InGaP2 (P3m1), +4.5% biaxial strain in the (0001) plane
functional: r2SCAN
remark: without LO-TO splitting
top optical phonon: 358 cm⁻¹
experimental value: unstrained InGaP2 (alloy, F-43m): highest zone-centre phonon 372 cm⁻¹ (infrared transmission)

HfTiCN (P4/mmm), (001) biaxial strain, ε∥ = +2.25%, ε⊥ = 0
functional: PBE
remark: without LO-TO splitting
top optical phonon: 620 cm⁻¹

GaInNAs (P3m1)
functional: MACE-MPA-0 (machine-learned potential)
remark: without LO-TO splitting
top optical phonon: 544 cm⁻¹

In2B2AlP5 (R3m)
functional: PET-OMat-S (machine-learned potential)
remark: without LO-TO splitting
top optical phonon: 714 cm⁻¹

zinc-blende aluminum nitride, under uniaxial strain of +0.75% in the [111] direction
functional: PBE+D4
remark: without LO-TO splitting
top optical phonon: 655 cm⁻¹
experimental value: AlN (F-43m): highest zone-centre phonon 646 cm⁻¹ (film, infrared spectroscopic ellipsometry)

ZrN (Fm-3m), on the lattice of TiN
functional: optB88-vdW
remark: without LO-TO splitting
top optical phonon: 714 cm⁻¹

SnSiO4 (I41md)
functional: MACE-MPA-0 (machine-learned potential)
remark: without LO-TO splitting
top optical phonon: 841 cm⁻¹

zirconium dioxide (P42/nmc)
functional: PBE
remark: without LO-TO splitting
top optical phonon: 621 cm⁻¹
experimental value: highest zone-centre phonon 648 cm⁻¹ (tetragonal, powder, Raman spectroscopy)